Cu$_{2}$HgSiSe$_{4}$ (I$\bar{4}$, tetragonal); PBE0; theoretical smallest direct gap 1.887 eV
monoclinic HfO2 (P21/c); HSE06+D3(BJ)-ATM; theoretical smallest direct gap 5.708 eV [measured: smallest direct gap = 5.61 eV (monoclinic, powder, 300 K, diffuse reflectance)]
TiO$_{2}$ (titania) (P6$_{3}$/mmc, hexagonal); PBEsol; mean electron mass 0.99 electron masses [measured: TiO2 (anatase, I41/amd): electron mass = 1 m_e (smallest effective mass, slightly oxygen-deficient)]
ordered Hf$_{0.5}$Zr$_{0.5}$N (C2/m, monoclinic), +2.4% biaxial strain in the (010) plane; PBEsol; longest distance from Zr to its first shell of neighbours 2.348 Å; strain normal to the (010) plane -1.541 %
AuAg$_{2}$Sb$_{2}$ (Aea2, orthorhombic); PET-OMAD-S (machine-learned potential); lowest optical phonon at the zone centre (negative if imaginary) -43.15 cm⁻¹
Ni$_{3}$Si$_{5}$Sb (P3m1, trigonal); PBEsol; density 5.550 g/cm³; mean distance to the nearest neighbour 2.334 Å; lattice constant a 3.815 Å; lattice constant c 10.40 Å; mean distance from the Sb site to its 10 nearest neighbours 2.897 Å
MnFePt$_{6}$ (P4/mmm, tetragonal), +1.5% uniaxial strain along [110], other dimensions held; r2SCAN; mean distance to the nearest neighbour 2.751 Å; shortest distance from Pt to its first shell of neighbours 2.750 Å; longest distance from Pt to its first shell of neighbours 2.796 Å
Sc3In2N5 (R-3m), +1.6% biaxial strain in the (0001) plane; PBEsol; energy relative to the unstrained cell 7.880 meV/atom; mean in-plane stress, positive in tension 6.781 GPa